formula & space group & case & measured & theory & remark & result \\
\hline
cadmium indium telluride (CdIn2Te4) & I4/m, #87 & - & CdIn2Te4 (I-4): volume 34.10 Å³/atom (diffraction) & r²SCAN & - & volume 36.5 Å3/atom \\
RbMgTlF4 & I4mm, #107 & - & - & SevenNet-l3i5 (machine-learned potential) & - & G_Hill 16.05 GPa; Young's modulus E in the Hill approximation 41.27 GPa; single-crystal elastic constant C11 72.48 GPa; single-crystal elastic constant C12 26.06 GPa; single-crystal elastic constant C13 17.86 GPa; single-crystal elastic constant C33 37.77 GPa \\
BaSrAl4O8 & P-31m & - & - & r²SCAN+D3(BJ)-ATM & - & ΔHf -3.36 eV per atom \\
ZrVB4 & P6/mmm, #191 & lattice parameters set to TaVB4 values & - & r²SCAN & - & product of resistivity and electron mean free path along the c direction 11.31 10⁻¹⁶ Ω m² \\
HfTi2Zr6Ag3 & Cmmm & - & - & PET-MAD-S 1.6 (machine-learned potential) & doubtful: it relaxed to a cell whose proportions differ from the given one's by over 8% & G_Hill 27.21 GPa; Young's modulus E in the Hill approximation 74.42 GPa; frequency of the highest optical mode at Γ in the computed cell 195.0 cm⁻¹; enthalpy of mixing ΔH_mix from the P4/mmm end members HfZr2Ag and TiZr2Ag 9.326 meV per atom; ν_VRH 0.367; polycrystalline longitudinal sound velocity 4.127 km s⁻¹ \\
L12 Pt3Sn & - & - & formation enthalpy -200 kJ/mol (give or take 0.022, at 298 K, by direct calorimetry) & HSE06 & - & ΔHf -0.55 eV per atom \\
8H-zinc sulphide & - & -3.6% (10-10) biaxial strain & unstrained ZnS (F-43m): highest zone-centre phonon 277.5 cm⁻¹ (16 K, Raman scattering) & Stillinger-Weber (force field) & without LO-TO splitting & highest-frequency Γ mode without LO–TO splitting 484 cm⁻¹ \\
Co2NiAl & P4/mmm, #123 & - & - & r²SCAN+rVV10 & - & net magnetic moment μ 0.78 Bohr magnetons per atom \\
TaPt & Cmcm, #63 & - & - & PET-OMAD-S (machine-learned potential) & without LO-TO splitting & highest-frequency Γ mode without LO–TO splitting 191 cm⁻¹ \\
Cd2Hg2ZnS5 & I-4m2, #119 & -0.5% (001) biaxial strain & - & HSE06 & - & wavenumber of the lowest-lying optical phonon at the Brillouin zone centre (negative if imaginary) 29.04 cm⁻¹ \\
3R-silver indium oxide & - & under uniaxial strain of +2% in the [11-20] direction, other dimensions fixed & unstrained AgInO2 (3-layer polytype, R-3m): smallest direct gap 3.0 eV (powder, diffuse reflectance) & r²SCANh & - & calculated Eg (direct) 2.318 eV \\
L12 PtNi3 & Pm-3m, #221 & - & a = 3.67 Å (cP4) & r²SCAN & - & lattice parameter along the a axis 3.623 angstrom; density 12.96 g/cm3; nearest-neighbor distance averaged over all atoms 2.562 angstrom \\
InGa3P3Sb & Pm, #6 & [010]–[100] shear strain: +4.5% & - & HSE06 & - & nearest-neighbor distance averaged over all atoms 2.426 angstrom; distance from gallium to the closest atom in its first coordination shell 2.355 angstrom; maximum distance from Ga to its first-shell neighbors 2.590 angstrom \\
LaHBrI & R3m, #160 & lattice parameters set to LaFBrI values & - & HSE06+D3 & - & wavenumber of the lowest-lying optical phonon at the Brillouin zone centre (negative if imaginary) 78.17 cm⁻¹ \\
barium triselenide (BaSe3) & P-42_1m, #113 & - & thermal conductivity 1.07 W/(m K) (polycrystal, 295 K, total thermal conductivity of a semiconductor) & r²SCAN & - & wavenumber of the lowest-lying optical phonon at the Brillouin zone centre (negative if imaginary) 57.67 cm⁻¹; lattice thermal conductivity (κxx + κyy + κzz)/3 at 300 K 1.024 W/m-K; lattice thermal conductivity perpendicular to the c axis at 300 K 1.052 W/m-K; c-axis lattice thermal conductivity at 300 K 0.968 W/m-K; average lattice thermal conductivity of the isotopically pure crystal at 300 K 1.029 W/m-K \\
SrInAlTe4 & P4/nbm, #125 & - & - & PBEsol & - & calculated band-gap energy 0.63 eV \\
KSbTe2 & R3m, #160 & - & - & PBEsol & - & hole conductivity effective mass (directional harmonic mean) 0.774 m_0; G_Hill 15.37 GPa; Young's modulus E in the Hill approximation 39.18 GPa; single-crystal elastic constant C11 49.56 GPa; single-crystal elastic constant C12 19.23 GPa \\
LaCo2Al2B & P4/mmm & - & - & PET-OMat-S (machine-learned potential) & - & bulk modulus B0 107 GPa \\
Hf2N2Se & Immm, #71 & - & - & LDA & - & static k value 26.3 \\
mercuric hexafluorosilicate (HgSiF6) & R-3, #148 & - & - & PBEsol & - & static k value 7.2 \\
Ga5AlP4As2 & P3m1, #156 & - & - & HSE06 & - & calculated Eg (direct) 1.675 eV \\
LaCuS2 & P3m1, #156 & under 3 GPa & LaCuS2 (P21/c) at ambient pressure: volume 20.86 Å³/atom (diffraction) & PBEsol+D3(BJ) & - & volume 20.2 Å3/atom \\
AlBN2 & Pm, #6 & under 2.5 GPa & - & rev-vdW-DF2 & - & volume 9.3 Å3/atom \\
Nb3CrC4 & Pm-3m, #221 & - & - & LAK & - & near-Fermi-level density of states (DOS, window half-width ≈ 0.2 eV) 0.284 states/eV per atom; DOS spin polarization near EF -1.17 %; maximum atom-resolved spin moment 2.522 μB \\